rev-vdW-DF2 gives GeCl2Br2 (C2/c) (at 6 GPa) an average volume per atom of 23 Å³/atom.
PBEsol predicts that tetragonal AgNiPt₄ (P4/mmm) (spins alternating (100) planes) has an average volume per atom of 14 Å³/atom.
r2SCAN gives monoclinic ordered Ta₀.₅Nb₀.₅C (Cm) an average volume per atom of 11 Å³/atom.
CHGNet 0.3.0 (machine-learned potential) predicts that Nb5Ir7 (Pmm2) (-2.4% uniaxial strain along [010]) (remark: doubtful: it relaxed to a cell whose proportions differ from the given one's by over 8%) has an average volume per atom of 16 Å³/atom.
r2SCAN gives T′-phase lanthanum cuprate (-0.8% biaxial strain in the (100) plane) an average volume per atom of 14 Å³/atom. Experiment gives unstrained La2CuO4 (Cmce) a volume of 13.58 Å³/atom (diffraction).
HSE06+D3 predicts that hcp argon (P6₃/mmc) has an average volume per atom of 43 Å³/atom.
PBEsol predicts that Hf2Nb2CN (P3m1) has an average volume per atom of 14 Å³/atom.
OFR2 predicts that orthorhombic CuRuMoW (Pmm2) has an average volume per atom of 14 Å³/atom.
optB88-vdW predicts that MgTiTe2 (P63/mmc) has an average volume per atom of 25 Å³/atom.
PBEsol gives tetragonal Al₃Ni₂Co₃Ti₂ (P4mm) an average volume per atom of 12 Å³/atom.
MACE-MPA-0+D3(BJ) (machine-learned potential) predicts that hexagonal Zn₂CuSr₂Sb₃ (P6₃/mmc) (at 0.5 GPa) has an average volume per atom of 26 Å³/atom.
SevenNet-l3i5 (machine-learned potential) gives monoclinic ordered ZrTe₀.₇₅Se₁.₂₅ (Pm) an average volume per atom of 28 Å³/atom.
PET-OMat-S (machine-learned potential) predicts that hexagonal erbium phosphide (ErP) (P6₃/mmc) has an average volume per atom of 23 Å³/atom.
PET-MAD-S 1.6 (machine-learned potential) gives tetragonal RhZnTi₄ (P4/nmm) (at 8 GPa) an average volume per atom of 15 Å³/atom.
HSE06 predicts that monoclinic CrLi₂Br₄ (C2/m) (-0.8% biaxial strain in the (010) plane) has an average volume per atom of 24 Å³/atom.
PBEsol predicts that orthorhombic Pt₃Hf₂ (Cmcm) has an average volume per atom of 17 Å³/atom.
r²SCAN+D3(BJ) gives triclinic C₂₈H₁₂F₄N₄O₂S₂ (P1̄) an average volume per atom of 11 Å³/atom. In experiments on it, the volume is 11.58 Å³/atom (298 K, diffraction).
r2SCAN predicts that orthorhombic ZnHg₅Se₅Te (Pmm2) has an average volume per atom of 29 Å³/atom.
HISS gives orthorhombic Ga₂BaSe₂Te₂ (Cccm) an average volume per atom of 33 Å³/atom.
WC gives rhombohedral PdNiSrSi (R3m) an average volume per atom of 19 Å³/atom.
MACE-MPA-0+D3(BJ) (machine-learned potential) predicts that monoclinic C₈H₁₀Se₄ (P2₁) has an average volume per atom of 13 Å³/atom.
rSCAN gives Mn2Au3 (I4/mmm) an average volume per atom of 17 Å³/atom.
rev-vdW-DF2 predicts that Ge4SeTe3 (Pmc21) (+1.5% biaxial strain in the (001) plane) has an average volume per atom of 27 Å³/atom.
HSE06+D3(BJ) predicts that 1T-TiTe2 (P-3m1) has an average volume per atom of 24 Å³/atom. When it is measured, the volume is 26.76 Å³/atom (diffraction).